Simulation summary

SCAN gives Zn2MgO3 (space group I4/mmm, no. 139) (remark: doubtful: it includes the strain energy of another functional's geometry) a ΔEf of -2.06 eV atom⁻¹. LDA predicts that Ge2STe (space group R3m, no. 160) (+1.5% biaxial strain in the (0001) plane) has a direction-averaged hole mass mh (harmonic mean) of 0.111 m0, an energy relative to the unstrained structure of 3.615 meV atom⁻¹ and an average in-plane stress (tensile positive) of 1.711 GPa. r²SCAN predicts that MoWB (space group P3m1, no. 156) has a softest optical mode frequency at q = 0 (negative if unstable) of 175.6 cm-1, a phonon resistivity ρph perpendicular to c at room temperature of 14.46 μΩ cm, a phonon resistivity ρph parallel to c at room temperature of 8.793 μΩ cm, an electron-phonon coupling constant λ of 0.352 and an electron mean free path λ (300 K) of 9.265 nm. MACE-MPA-0 (machine-learned potential) gives SnSiO4 (space group I-4, no. 82) a volume per atom of 18.6 Å^3/atom. PBEsol predicts that sylvite (KCl) has a Poisson's ratio (Voigt–Reuss–Hill average) of 0.275, a longitudinal acoustic velocity (polycrystalline average) of 3.989 km s⁻¹, a shear sound speed (polycrystalline) of 2.224 km s⁻¹ and a Debye characteristic temperature from elastic data of 236.9 K. In the lab, it shows a Poisson's ratio of 0.278 (NaCl structure, polycrystal, 298 K, Voigt-Reuss-Hill average of single-crystal constants, from single-crystal elastic constants), a longitudinal speed of sound of 3.928 km/s (rock salt, single crystal, 297 K, Hill average of single-crystal elastic constants, resonance), a transverse speed of sound of 2.196 km/s (rock salt, single crystal, 298 K, Hill average of single-crystal elastic constants, ultrasonic pulse) and a Debye temperature of 230 K (approximate). MEAM (force field) gives dhcp Ag (started as P63/mmc) an energy relative to the face-centred cubic (fcc) structure of 2.32 meV atom⁻¹. LDA predicts that SnNi2Ti (space group Fm-3m, no. 225) has a ΔEf of -0.51 eV atom⁻¹. Experiment gives it a formation enthalpy of -187 kJ/mol, or -0.485 eV/atom (298 K, direct reaction calorimetry). LAK gives Ti (space group P6/mmm, no. 191) (at 3 GPa) a calculated Eg of 0.00 eV. In the lab, Ti (P63/mmc) at ambient pressure shows a band gap of 0 eV (a metal, no gap). PBE predicts that CaCP2 (space group R-3m, no. 166) (remark: doubtful: it includes the strain energy of another functional's geometry) has a ΔEf of -0.07 eV atom⁻¹. SevenNet-l3i5 (machine-learned potential) predicts that PtZrGe (space group F-43m, no. 216) has a shear modulus (VRH average) of 35.00 GPa, an E_VRH of 97.27 GPa, an elastic stiffness coefficient c11 of 176.3 GPa, an elastic stiffness coefficient c12 of 132.1 GPa, an elastic stiffness coefficient c44 of 47.59 GPa and a Poisson's ratio (Voigt–Reuss–Hill average) of 0.390. PBEsol gives Li2ICl (space group P4/mmm, no. 123) a mass per unit volume of 3.396 g/cc, a mean distance to the closest neighbouring atom of 2.754 Å, an average distance between Cl and its 6 nearest neighbours of 2.783 Å and an average distance between I and its 6 nearest neighbours of 2.783 Å. LDA gives 3C-SiC (-2% uniaxial strain along [001]) a direction-averaged hole mass mh (harmonic mean) of 0.505 m0, an energy relative to the unstrained structure of 4.106 meV atom⁻¹ and an applied uniaxial stress (σ > 0 for tension) of -6.373 GPa. When unstrained SiC (3C, F-43m) is measured, the hole mass is 0.45 m_e.